Calculated properties

HISS+SOC predicts that eta-Sn4Au [Ccce, no. 68] (biaxially strained by -1.6% in the (010) plane) has a calculated bandgap of 0.00 eV.
rVV10 gives SnClI [C2/m, no. 12] (remark: doubtful: it relaxed to a cell whose proportions differ from the given one's by over 8%) a calculated bandgap of 1.96 eV.
DFT-HSE06 predicts that Cu7P [Fm-3m] has a calculated bandgap of 0.00 eV.
optPBE-vdW gives Ba3NP [P63/mmc, no. 194] a calculated bandgap of 0.85 eV.
DFT-HSE06 gives Mo2ZrHf [P4/mmm, no. 123] (with the lattice vectors of HfTaMo2) a calculated bandgap of 0.00 eV.
DFT-HSE06 gives TiZrZn2 [P4mm, no. 99] (with the lattice vectors of Mg2ZrTi) a calculated bandgap of 0.00 eV.
RS-DDH predicts that LuCsSe2 [P-3m1, no. 164] has a calculated bandgap of 3.03 eV.
DD-r2SCANH gives LiNbO3-type SnZnO3 [R3c, no. 161] (ε_[0001] = +0.75%, uniaxial) a calculated bandgap of 4.09 eV. Experimentally, unstrained SnZnO3 (R3c) has a band gap of 3.4 eV.
DFT-HSE06 gives MnCaTe2O8 [C2/m, no. 12] (remark: doubtful: the cells may differ in a second way, such as a distortion that only some of them made, so their differences needn't come from the stated change) a calculated bandgap of 1.24 eV.
DFT-PBEsol predicts that purple plague (AuAl2) [Fm-3m] (-1.2% biaxial strain in the (001) plane) has a calculated bandgap of 0.00 eV. In experiments on unstrained AuAl2 (Fm-3m), the band gap is 0 eV (a metal, no gap).
DFT (LDA) gives beta-InSe (ε = +1% along [11-20], all other strain components zero) (remark: doubtful: the gap is so narrow that the bands may be crossed or inverted) a calculated bandgap of 0.14 eV. Measurements on unstrained InSe (P63/mmc) find a band gap of 1.34 eV (12 K, photoluminescence).
DFT-PBEsol predicts that HfTi3C2N2 [P4/mmm] has a calculated bandgap of 0.00 eV.
HSEsol predicts that Bi2Sb2S2Te3Se [Cm, no. 8] has a calculated bandgap of 0.71 eV.
WC gives InZn2Sb2 [P-3m1, no. 164] a calculated bandgap of 0.00 eV.
rVV10 predicts that Hf2SSeTe2 [P3m1, no. 156] has a calculated bandgap of 0.00 eV.
RS-DDH predicts that Ga4CdP4S [R3m, no. 160] has a calculated bandgap of 2.25 eV.